DFT results

When hexagonal YZrAs2 (P63/mmc) is calculated with r2SCAN, the volume is 22.5 Å³ per atom.

We ran r2SCAN on Li3CdSbO5 (P-1) and found that its volume is 10.4 Å³ per atom.

When trigonal Co3Se4 (tricobalt tetraselenide) (P-3m1) is calculated with r2SCAN+rVV10, the volume is 16.4 Å³ per atom. Experiment gives Co3Se4 (C2/m) a volume of 16.29 Å³/atom (diffraction).

We ran r2SCAN+rVV10 on rhombohedral Cs2Ba3Ag3Au15 (R3m) and found that its volume is 24.6 Å³ per atom.